crystal & space group & case & method & remark & result & experimental value \\
\hline
Zr$_{2}$AuZn & Cmmm, No. 65 & - & PET-OMat-S (machine-learned potential) & without LO-TO splitting & top zone-centre optical mode 200 1/cm & - \\
NaO & P63/mmc & at 4.5 GPa & PBEsol & without LO-TO splitting & top zone-centre optical mode 799 1/cm & NaO (P-62m) at ambient pressure: highest zone-centre phonon 794 cm⁻¹ (powder, Raman) \\
2H-tungsten diselenide & - & at 4.5 GPa & LDA+SOC & - & theoretical electronic band gap 0.64 eV & WSe2 (P63/mmc): band gap 1.2 eV (n-type) \\
gadolinium scandate & Pnma, No. 62 & ε_[100] = +1%, uniaxial & PBEsol & - & volume 12.3 Å³ per atom & unstrained GdScO3 (Pnma): volume 12.47 Å³/atom (diffraction) \\